{"formula": "D03 Fe3Ge", "case": "under biaxial strain of +1% in the (110) plane", "xc": "GGA-PBEsol", "density ρ [g/cm³]": 8.810, "mean distance to the closest neighbouring atom [Å]": 2.436, "shortest bond length from Ge to its first coordination sphere [Å]": 2.435, "distance from germanium to the furthest atom in its first coordination sphere [Å]": 2.464, "relative change in the (110) interplanar spacing [%]": -0.751}
{"formula": "triclinic Al2TaNbO8", "sg": "P-1", "xc": "r2SCAN meta-GGA", "density ρ [g/cm³]": 6.282, "mean distance to the closest neighbouring atom [Å]": 1.891, "lattice constant a [Å]": 4.532, "b-axis lattice constant [Å]": 5.453, "unit-cell parameter c [Å]": 9.755, "mean distance between the aluminum site and the 8 closest atoms [Å]": 2.178}
{"formula": "cubic LiNa2F4", "sg": "Fd-3m", "xc": "r2SCAN meta-GGA", "density ρ [g/cm³]": 2.443, "mean distance to the closest neighbouring atom [Å]": 1.989, "lattice constant a [Å]": 8.884, "mean distance between the sodium site and the 6 closest atoms [Å]": 2.241}
{"formula": "cubic ScCu7O12", "sg": "Im-3", "case": "under biaxial strain of +3% in the (110) plane", "xc": "r2SCAN meta-GGA", "density ρ [g/cm³]": 5.911, "mean distance to the closest neighbouring atom [Å]": 1.913, "shortest bond length from O to its first coordination sphere [Å]": 1.838, "distance from oxygen to the furthest atom in its first coordination sphere [Å]": 1.993, "relative change in the (110) interplanar spacing [%]": -2.854}
{"formula": "cubic MgSn3", "sg": "Pm-3m", "xc": "GGA-PBEsol", "density ρ [g/cm³]": 6.326, "mean distance to the closest neighbouring atom [Å]": 3.281, "lattice constant a [Å]": 4.640, "mean distance between the tin site and the 12 closest atoms [Å]": 3.281}
{"formula": "tetragonal LiBa2PtO6", "sg": "P4/mmm", "case": "ordered P4/mmm structure with 33% unlike-atom pairs", "xc": "r2SCAN meta-GGA", "density ρ [g/cm³]": 7.121, "mean distance to the closest neighbouring atom [Å]": 2.124}
{"formula": "Mo2Ni", "sg": "I4/mcm", "xc": "r2SCAN meta-GGA", "density ρ [g/cm³]": 9.919, "mean distance to the closest neighbouring atom [Å]": 2.484, "lattice constant a [Å]": 5.923, "unit-cell parameter c [Å]": 4.783, "mean distance between the molybdenum site and the 15 closest atoms [Å]": 2.883}
{"formula": "cubic TiNi5", "sg": "F-43m", "xc": "r2SCAN meta-GGA", "density ρ [g/cm³]": 8.281, "mean distance to the closest neighbouring atom [Å]": 2.420, "lattice constant a [Å]": 6.493, "mean distance between the titanium site and the 16 closest atoms [Å]": 2.723}
{"formula": "Fe3PtMn4", "sg": "Pmmm", "xc": "GGA-PBEsol", "density ρ [g/cm³]": 11.19, "mean distance to the closest neighbouring atom [Å]": 2.370, "lattice constant a [Å]": 2.509, "b-axis lattice constant [Å]": 4.988, "unit-cell parameter c [Å]": 6.907, "mean distance between the manganese site and the 12 closest atoms [Å]": 2.483}
{"formula": "Co3GaVSe8", "sg": "R3m", "xc": "GGA-PBEsol", "density ρ [g/cm³]": 6.433, "mean distance to the closest neighbouring atom [Å]": 2.355, "lattice constant a [Å]": 7.102, "unit-cell parameter c [Å]": 16.47, "mean distance between the cobalt site and the 6 closest atoms [Å]": 2.384}
{"formula": "triclinic C7H7BrO4", "sg": "P-1", "xc": "HSE06+D3", "density ρ [g/cm³]": 1.912, "mean distance to the closest neighbouring atom [Å]": 1.155, "lattice constant a [Å]": 3.872, "b-axis lattice constant [Å]": 8.201, "unit-cell parameter c [Å]": 13.05, "mean distance between the Br site and its first-shell neighbors [Å]": 1.886}
{"formula": "willemite-II silicon nitride", "sg": "I-43d", "case": "under biaxial strain of +0.5% in the (001) plane", "xc": "GGA-PBEsol", "density ρ [g/cm³]": 3.446, "mean distance to the closest neighbouring atom [Å]": 1.750, "shortest bond length from Si to its first coordination sphere [Å]": 1.750, "distance from silicon to the furthest atom in its first coordination sphere [Å]": 1.751, "relative change in the (001) interplanar spacing [%]": -0.541, "observed": "unstrained Si3N4 (β, P63/m): density = 3190 kg/m³ (theoretical pore-free density)"}
{"formula": "tetragonal YSc4Pt5", "sg": "P4/mmm", "xc": "r2SCAN meta-GGA", "density ρ [g/cm³]": 11.21, "mean distance to the closest neighbouring atom [Å]": 2.842, "lattice constant a [Å]": 3.345, "unit-cell parameter c [Å]": 16.48, "mean distance between the Pt site and its first-shell neighbors [Å]": 3.029}
{"formula": "trigonal Mg4Sn2STe5", "sg": "P3m1", "xc": "GGA-PBEsol", "density ρ [g/cm³]": 5.288, "mean distance to the closest neighbouring atom [Å]": 2.922, "lattice constant a [Å]": 4.203, "unit-cell parameter c [Å]": 20.62, "mean distance between the magnesium site and the 6 closest atoms [Å]": 2.931}
{"formula": "rhombohedral HfSb", "sg": "R3m", "xc": "r2SCAN meta-GGA", "density ρ [g/cm³]": 10.29, "mean distance to the closest neighbouring atom [Å]": 2.872, "lattice constant a [Å]": 3.992, "unit-cell parameter c [Å]": 21.07, "minimum distance from Hf to any other atom [Å]": 2.845}
{"formula": "trigonal Sn2SSe3", "sg": "P3m1", "xc": "r²SCAN+D3(BJ)", "density ρ [g/cm³]": 5.712, "mean distance to the closest neighbouring atom [Å]": 2.721, "lattice constant a [Å]": 3.726, "unit-cell parameter c [Å]": 12.24, "mean distance between the tin site and the 6 closest atoms [Å]": 2.730}
{"formula": "tetragonal PbCoS2", "sg": "P4/nmm", "xc": "r2SCAN meta-GGA", "density ρ [g/cm³]": 6.689, "mean distance to the closest neighbouring atom [Å]": 2.431, "lattice constant a [Å]": 4.306, "unit-cell parameter c [Å]": 8.844, "mean distance between the lead site and the 14 closest atoms [Å]": 3.440}
{"formula": "Cu2MnGa", "sg": "Fm-3m", "xc": "GGA-PBEsol", "density ρ [g/cm³]": 8.300, "mean distance to the closest neighbouring atom [Å]": 2.538, "lattice constant a [Å]": 5.862, "mean distance between the copper site and the 8 closest atoms [Å]": 2.538}
{"formula": "monoclinic tungsten oxytetrafluoride", "sg": "C2/c", "xc": "r²SCAN+rVV10", "density ρ [g/cm³]": 5.386, "mean distance to the closest neighbouring atom [Å]": 1.802, "lattice constant a [Å]": 18.30, "b-axis lattice constant [Å]": 5.580, "unit-cell parameter c [Å]": 14.59, "lattice parameter β (conventional cell) [°]": 114.0, "observed": "WOF4 (monoclinic, C2/m): density = 5.07 g/cm³"}
{"formula": "orthorhombic Na2AgCl", "sg": "Cmcm", "xc": "GGA-PBEsol", "density ρ [g/cm³]": 3.284, "mean distance to the closest neighbouring atom [Å]": 2.743, "lattice constant a [Å]": 3.947, "b-axis lattice constant [Å]": 23.36, "unit-cell parameter c [Å]": 4.152, "mean distance between the Na site and its first-shell neighbors [Å]": 2.960}
{"formula": "tetragonal Nb5RuGe2", "sg": "P-4m2", "xc": "r2SCAN meta-GGA", "density ρ [g/cm³]": 9.044, "mean distance to the closest neighbouring atom [Å]": 2.606, "lattice constant a [Å]": 5.082, "unit-cell parameter c [Å]": 5.054, "mean distance between the niobium site and the 14 closest atoms [Å]": 2.947}
{"formula": "VSi", "sg": "P213", "xc": "r2SCAN meta-GGA", "density ρ [g/cm³]": 5.013, "mean distance to the closest neighbouring atom [Å]": 2.378, "lattice constant a [Å]": 4.713, "mean distance between the vanadium site and the 13 closest atoms [Å]": 2.697}
{"formula": "tetragonal Ti2Cu2Co2ZnAl", "sg": "P-4m2", "xc": "r2SCAN meta-GGA", "density ρ [g/cm³]": 7.126, "mean distance to the closest neighbouring atom [Å]": 2.525, "lattice constant a [Å]": 4.148, "unit-cell parameter c [Å]": 5.866, "mean distance between the copper site and the 8 closest atoms [Å]": 2.540}
{"formula": "trigonal Tl2CuNiCl6", "sg": "P-3m1", "xc": "r2SCAN meta-GGA", "density ρ [g/cm³]": 5.173, "mean distance to the closest neighbouring atom [Å]": 2.605, "lattice constant a [Å]": 6.853, "unit-cell parameter c [Å]": 5.870, "mean distance between the thallium site and the 12 closest atoms [Å]": 3.503}
{"formula": "MnPd2Al", "sg": "P4/mmm", "xc": "GGA-PBEsol", "remark": "not the ground state", "density ρ [g/cm³]": 8.673, "mean distance to the closest neighbouring atom [Å]": 2.670, "lattice constant a [Å]": 3.983, "unit-cell parameter c [Å]": 3.557, "mean distance between the palladium site and the 12 closest atoms [Å]": 2.719}
{"formula": "hexagonal Mn4SiC2As", "sg": "P-6m2", "xc": "GGA-PBEsol", "remark": "not the ground state", "density ρ [g/cm³]": 6.857, "mean distance to the closest neighbouring atom [Å]": 2.096, "lattice constant a [Å]": 2.927, "unit-cell parameter c [Å]": 11.32, "mean distance between the silicon site and the 6 closest atoms [Å]": 2.465}
{"formula": "MgWN2", "sg": "P63/mmc", "xc": "r2SCAN meta-GGA", "density ρ [g/cm³]": 10.10, "mean distance to the closest neighbouring atom [Å]": 2.133, "lattice constant a [Å]": 2.913, "unit-cell parameter c [Å]": 10.56, "mean distance between the tungsten site and the 6 closest atoms [Å]": 2.128, "observed": "a = 2.911, c = 10.586 Å (laboratory powder XRD)"}
{"formula": "monoclinic cobalt(III) bromide", "sg": "C2/m", "xc": "r²SCAN+rVV10", "density ρ [g/cm³]": 5.141, "mean distance to the closest neighbouring atom [Å]": 2.389, "lattice constant a [Å]": 6.101, "b-axis lattice constant [Å]": 10.56, "unit-cell parameter c [Å]": 6.282, "lattice parameter β (conventional cell) [°]": 107.6}
{"formula": "trigonal HgSnGaF6", "sg": "P3", "xc": "rev-vdW-DF2", "density ρ [g/cm³]": 6.354, "mean distance to the closest neighbouring atom [Å]": 2.055, "lattice constant a [Å]": 5.704, "unit-cell parameter c [Å]": 4.666, "mean distance between the mercury site and the 9 closest atoms [Å]": 2.830}
{"formula": "InBi2Se4", "sg": "Pbam", "xc": "GGA-PBEsol", "density ρ [g/cm³]": 7.600, "mean distance to the closest neighbouring atom [Å]": 2.810, "lattice constant a [Å]": 7.237, "b-axis lattice constant [Å]": 11.53, "unit-cell parameter c [Å]": 4.444, "mean distance between the Se site and its first-shell neighbors [Å]": 2.937}
{"formula": "cubic Au3Sb", "sg": "Pm-3m", "xc": "r2SCAN meta-GGA", "density ρ [g/cm³]": 15.22, "mean distance to the closest neighbouring atom [Å]": 3.018, "lattice constant a [Å]": 4.268, "mean distance between the gold site and the 12 closest atoms [Å]": 3.018}
{"formula": "CuSnPAs", "sg": "I212121", "xc": "GGA-PBEsol", "density ρ [g/cm³]": 5.427, "mean distance to the closest neighbouring atom [Å]": 2.339, "lattice constant a [Å]": 5.535, "b-axis lattice constant [Å]": 5.601, "unit-cell parameter c [Å]": 11.38, "mean distance between the copper site and the 4 closest atoms [Å]": 2.291}